According to OFR2, Br4CsH2K in I422 has a volume of 30.2 Å³/atom.

At the HSE06 level, CuPd2Ta in P4/mmm (same cell size and shape as TaAu2Cu) shows a density of states within about 0.2 eV of the Fermi level of 0.402 states/eV per atom and a mean Fermi velocity of 7.186 10⁵ m/s.

According to vdW-DF-C09, rock-salt InSb in Fm-3m (at 1 GPa) has a volume of 27.7 Å³/atom. In the lab, InSb (F-43m) at ambient pressure shows a volume of 34.12 Å³/atom (diffraction).

According to LAK, AlAs2In in P3m1 (-2% isotropic strain within the (11-20) plane) has an energy relative to the unstrained cell of 9.255 meV/atom and a mean in-plane stress, positive in tension of -2.786 GPa.

According to vdW-DF-cx, HgPbSe4Zn2 in P3m1 has a volume of 28.3 Å³/atom.

At the vdW-DF2 level, AgBiZn in Cmcm shows a density of states within about 0.2 eV of the Fermi level of 0.316 states/eV per atom.

At the vdW-DF2 level, chalcopyrite-type GeP2Zn (-1% isotropic strain within the (110) plane) shows a mean electron mass of 0.05 m_e.

At the rev-vdW-DF2 level, Sc2S3 in R-3m shows a calculated smallest direct gap of 2.108 eV. Experiment gives Sc2S3 (Fddd) a band gap of 2.78 eV.

According to PBEsol, Rb6GaBAs4 in C2 has an energy of formation of -0.32 eV/atom.

At the SCAN level, O6Si2Sn in C222 (5 GPa) shows a mean electron mass of 0.62 m_e.

According to HSE12, MgPd4Ti in Cmmm (same cell size and shape as MgTiAu4) has a calculated band gap of 0.00 eV.

At the PBEsol level, V2Al in Cmcm (remark: doubtful: two programs disagree under PBEsol) shows a reflectance at 589 nm of 56.13 % and an extinction coefficient at 589 nm of 3.415.

At the vdW-DF3-opt1 level, H6InLa in R-3m (remark: without LO-TO splitting) shows a top optical phonon of 1424 cm-1.

At the HSE06+D3 level, CTe2 in P42/mnm shows a density of 3.666 g/cm³, a mean distance to the nearest neighbour of 1.896 Å, a lattice constant a of 7.079 Å, a lattice constant c of 4.830 Å and a mean distance from the Te site to its first shell of neighbours of 1.896 Å.

According to PBEsol, Bi2Ge2S7 in C2/m (remark: doubtful: two programs disagree under PBEsol) has a hole mass (harmonic mean over directions) of 0.482 m_e.

According to PBEsol, Co8Hf in I4/mmm (spin polarisation off) has a lattice constant a of 7.508 Å, a lattice constant c of 3.483 Å, a density of 10.99 g/cm³ and a mean distance to the nearest neighbour of 2.368 Å.

According to PBEsol, LaGeO2Br in I4mm has a calculated smallest direct gap of 2.920 eV.

At the GW (G0W0@r2SCAN) level, Li2NbO6Ta in R3 shows a calculated band gap of 5.28 eV.

At the HSE06 level, Mg2Hg2SSe3 in P3m1 shows a calculated band gap of 1.02 eV.

According to r2SCAN, CdMg2Te4Zn in I-42m has a hole mass (harmonic mean over directions) of 0.346 m_e.

At the rev-vdW-DF2 level, BrHSeZr in R3m shows a shear modulus (Hill average) of 25.81 GPa, a Young's modulus (Hill average) of 64.29 GPa, an elastic constant C11 of 151.0 GPa, an elastic constant C12 of 39.75 GPa and an elastic constant C13 of 9.08 GPa.

According to PBEsol, BaBiCl5ILi in P1 has a mean electron mass of 0.72 m_e.

According to r2SCAN, AlBi5Hg2 in Cm has a volume of 30.5 Å³/atom.

According to r2SCAN, BiLiO6Sc2 in R3 (remark: doubtful) has a mean electron mass of 0.79 m_e.

According to PET-OMAD-S (machine-learned potential), Hf3TiC2S2 in P-3m1 (+2.4% biaxial strain in the (0001) plane, other dimensions held) has an energy relative to the unstrained cell of 19.22 meV/atom and a mean in-plane stress, positive in tension of 8.766 GPa.

According to LDA, GaNi3Pt4 in I4/mmm has a density of states within about 0.2 eV of the Fermi level of 1.308 states/eV per atom, a spin polarisation near the Fermi level of -33.86 % and a largest spin moment on one atom of 0.586 μB.

At the PET-OMat-S (machine-learned potential) level, Ti2CdCl4 in C2/m (on the lattice of Ti2CdBr4) (remark: doubtful: it relaxed to a cell whose proportions differ from the given one's by over 8%) shows a bulk modulus of 4 GPa.

According to DD-RSH-CAM, Al2INaS3 in Cm (same cell size and shape as AgAl2S3I) has a calculated smallest direct gap of 4.265 eV.

At the mBEEF level, CS2 in P42/mnm (+2.25% biaxial strain in the (001) plane) shows a mean electron mass of 1.77 m_e.

At the r2SCAN level, C4HfTaV2 in C2/m ([100] axis strained by +4.5%, remaining dimensions unchanged) shows an energy relative to the unstrained cell of 34.68 meV/atom and a uniaxial stress, positive in tension of 23.30 GPa.

At the v2-sregTM level, Ca2O7Ta2 in Fd-3m ([111] axis strained by +1.6%, remaining dimensions unchanged) shows a calculated smallest direct gap of 2.562 eV.

According to HSE06, InCoGaF6 in C2 (remark: doubtful: two programs disagree under PBEsol) has a calculated band gap of 4.73 eV.